DFT results

Crystal & Space group & expt. & Theory & Result \\
\hline
HgCdO$_{2}$ & C2/m, monoclinic & - & HSE06 & calculated smallest direct gap 1.96 eV \\
SrMnBiF & P4/nmm & - & HSE06 & calculated smallest direct gap 1.37 eV \\
Cs$_{2}$SiAs$_{2}$ & Ibam, orthorhombic & - & HSE06 & calculated smallest direct gap 2.11 eV; bandgap calculated with spin–orbit coupling (SOC) 1.78 eV \\
BiSb$_{3}$Te$_{6}$ & Pm, monoclinic & BiSb3Te6 (alloy, R-3m): band gap = 0.17 eV (FTIR absorption edge) & HSE06 & calculated smallest direct gap 0.55 eV \\
In2ZrF6 & P-3m1 & - & HSE06+D3 & calculated smallest direct gap 2.81 eV; density 3.82 g cm⁻³; energy above the convex hull of competing phases 65 meV/atom \\
Ga2SbP & I-42d & - & HSE06 & calculated smallest direct gap 1.61 eV \\
Ba$_{2}$Sc$_{2}$O$_{5}$ & Pbam, orthorhombic & - & HSE06 & calculated smallest direct gap 4.32 eV \\
Ag$_{2}$BeGeO$_{4}$ & Pc, monoclinic & - & HSE06 & calculated smallest direct gap 2.49 eV \\